* CsY5S8 [C2/m], on the lattice of CsIn5S8: DFT-HSE06 computed smallest valence-to-conduction band gap at the same k-point 2.954 eV
* monoclinic RbSeO₂F [P2₁/m], (001) biaxial strain, ε = +1.6%: DFT-r2SCAN computed smallest valence-to-conduction band gap at the same k-point 3.865 eV
* C4H5N3O2 [P1], -1% uniaxial strain along [010]: DD-r²SCANH computed smallest valence-to-conduction band gap at the same k-point 5.010 eV
* tetragonal ZrTiO₄ [P-42₁m], ε = +2% along [001], all other strain components zero: evGW0@r²SCAN computed smallest valence-to-conduction band gap at the same k-point 4.346 eV [experimental value: unstrained ZrTiO4 (alloy, Pbcn): band gap 3.65 eV (diffuse reflectance at room temperature)]
* tetragonal Cd₃Zn₂Te₅ [I-4m2]: DFT (LDA) computed smallest valence-to-conduction band gap at the same k-point 0.909 eV [experimental value: Zn0.40Cd0.60Te (alloy, F-43m): band gap 1.84 eV (film, 4.5 K, exciton photoluminescence plus binding energy)]
* rhombohedral Sn₃Se₅Te [R3]: r²SCAN+D3(BJ) computed smallest valence-to-conduction band gap at the same k-point 0.796 eV
* C10H10Cl2CdN6O2 [P-1]: rVV10 computed smallest valence-to-conduction band gap at the same k-point 2.466 eV
* cubic Ag₂HfSO₆ [Fm-3m], at a pressure of 5 GPa: DFT-HSE06 computed smallest valence-to-conduction band gap at the same k-point 4.500 eV, directionally averaged hole effective mass (harmonic mean) 2.448 m_0
* monoclinic Ge₆SSe₄Te [Cm]: MN12-SX computed smallest valence-to-conduction band gap at the same k-point 1.261 eV
* rhombohedral Li₇TaO₆ [R3], sheared by +3% between the [11-20] and [1-100] axes: vdW-DF-C09 computed smallest valence-to-conduction band gap at the same k-point 4.579 eV
* orthorhombic C₈H₄Cr₂Te₈P₂ [Cmce]: r²SCAN0 computed smallest valence-to-conduction band gap at the same k-point 1.894 eV
* monoclinic Ag₂ZnSiO₄ [Pc], (001) biaxial strain, ε = +0.8%: DFT-HSE06 computed smallest valence-to-conduction band gap at the same k-point 2.303 eV